Calculated properties

The (10-10) surface of Mn3Ir (P63/mmc) (4.4 Å film) was studied in PBEsol (remark: doubtful), where its vacuum work function equals 5.08 eV.
The (110) surface of VNiSi (F-43m) (5.8 Å thick) was studied in PBE, where its vacuum work function equals 4.57 eV.
The (10-10) surface of Hf2S (P63/mmc) (8.8 Å thick) was studied in revPBE, where its vacuum work function equals 3.81 eV.
Within PBE, the (101) surface of TiV4Si3 (I4/mcm) (10.6 Å thick) is found to have a vacuum work function of 4.18 eV.
Within LDA, a sheet of NbSTe (R3m) (3-layer-thick film) (remark: doubtful) is found to have a vacuum work function of 5.14 eV.
A sheet of HfSnS2Te2 was studied in PW91 (remark: doubtful), where its vacuum work function equals 5.60 eV.
The (001) surface of clinocervantite (SbO2) (3.9 Å thick) was studied in r2SCAN+rVV10, where its vacuum work function equals 6.25 eV.
Within PBEsol, the (10-10) surface of PdCo2Si6 (P-3m1) (13.1 Å thick) is found to have a vacuum work function of 4.92 eV.
A (100) film of CeFeSi (about 8 Å thick (on the ordered crystal's own axes)) was studied in PBEsol, where its vacuum work function equals 3.31 eV.
Within PBE, the (010) surface of ZrGa2-type TiAl2 (18.1 Å thick) is found to have a vacuum work function of 4.26 eV.
The (11-20) surface of Pb2SSe (R-3m) (6.4 Å film) was studied in PBE, where its vacuum work function equals 4.14 eV.
Within PBEsol, the (101) surface of khatyrkite (Al2Cu) (5.6 Å thick) is found to have a vacuum work function of 4.44 eV.
Within PBE, the (11-20) surface of WN2 (P63/mmc) (4.4 Å thick) is found to have a vacuum work function of 3.78 eV.
Within WC, the (100) surface of LaPd2As2 (I4/mmm) (4.3 Å thick) is found to have a vacuum work function of 4.59 eV.
Within PBE, the (010) surface of CdIn (Cmmm) (11.8 Å thick) is found to have a vacuum work function of 3.99 eV.
A sheet of TaSe2 (P63/mmc) (3-layer-thick film) was studied in LDA, where its vacuum work function equals 5.51 eV. Measurements on TaSe2 (P63/mmc) find a work function of 5.5 eV (film, 4 layers, in-situ ultraviolet photoemission).
Within PBEsol, Bi replacing Mo (Bi_Mo) in a sheet of ordered W0.5Mo0.5S2 (dopant: Bi, 25%) is found to have a vacuum work function of 5.53 eV.
Within PBE, the (101) surface of AlIn (P4/mmm) (10.3 Å film) is found to have a vacuum work function of 3.85 eV.
The (100) surface of TaMo (Cmmm) (11.2 Å thick) was studied in PBE, where its vacuum work function equals 3.90 eV.
Within PBEsol, the (10-10) surface of AuAg (R-3m) (5.1 Å thick) is found to have a vacuum work function of 4.78 eV.
The (001) surface of CoNi2Si6 (Immm) (22.9 Å thick) was studied in r2SCAN, where its vacuum work function equals 4.88 eV.
Within PBE, the (001) surface of NiAl4 (I4/m) (9.7 Å film) is found to have a vacuum work function of 4.19 eV.
The (100) surface of tetragonal BaNi2As2 (I4/mmm) (8.3 Å thick) was studied in PBEsol, where its vacuum work function equals 3.76 eV.
The (11-20) surface of Bh-ordered CoPt (8.0 Å thick) was studied in LDA, where its vacuum work function equals 5.39 eV.